Calculated properties

## TmCuSb₂ (space group P4/nmm)
r2SCAN meta-GGA results
remark: 4f levels left out
calculated energy gap: 0.00 eV

## Li₂Er₄H₄S₅ (space group R3̄m)
DFT (PBEsol) results
average volume per atom: 14.1 Å³/atom

## Cu: the Cu(100) surface with 1 Cu and 2 Si added, structure 831f54
Our DFT code (PBEsol) results
total energy change from the initial state: -0.15 eV

## CoSi₂-contacted silicon with the Cu-first B-type interface at a doping level of 3×10²⁰/cm³
DFT (PBEsol) results
work of separation: 2.61 J/m^2
Fermi level depth in the slab's bands: 0.00 eV

## Ba₄GeAs₄ (space group P4̄3n)
r2SCAN+rVV10 results
average volume per atom: 33.4 Å³/atom
observed: volume 33.56 Å³/atom (diffraction)

## SnO with Na impurities at 10^19.1 cm⁻³, grown at 620 °C under conditions corresponding to 1 on a scale from anion-poor (0) to anion-rich (1)
HSE (33% exact exchange) defect energies in mass action results
log₁₀(p/cm⁻³): 18.95
log10 of the compensating charge density in e/cm³: 14.49
supersaturation of the dopant: -0.133 eV

## SiGe on Si at +1.5% strain, with Al–P pairs
VASP (PBE) results
remark: positive if it keeps its carrier in the second material
valence band edge offset: 0.355 eV
conduction band edge offset: -0.360 eV

## GaHf₅N₆ (space group R3̄m)
r2SCAN meta-GGA results
density: 11.69 g cm⁻³
ΔE vs. competing phases: 118 meV atom⁻¹
cohesive energy per atom: 6.90 eV per atom
density of states at the Fermi level: 0.24 per eV per atom

## CsNO2 (space group P3121)
r2SCAN meta-GGA results
density: 3.66 g cm⁻³
ΔE vs. competing phases: 13 meV atom⁻¹
cohesive energy per atom: 3.77 eV per atom
observed: CsNO2 (cubic, Pm-3m): density 3.5 g/cm³

## Au deposited at 380 K and 0.2 ML/s on Pd(100) under −2% strain
VASP (PBE) results
intralayer diffusion barrier: 0.552 eV
step-down diffusion barrier: 0.488 eV
common logarithm of the number of islands per square centimeter: 12.22
seed-layer fraction not covered at 1 monolayers: 1.00 %
atoms exchanged into the seed: 0.0 %

## Tl₃GaS₃ (space group P1̄)
HSE06 hybrid DFT results
calculated min. direct gap: 1.98 eV

## Hg₃SiO₂F₆ (space group P3̄m1)
HSE06+D3 results
calculated energy gap: 3.73 eV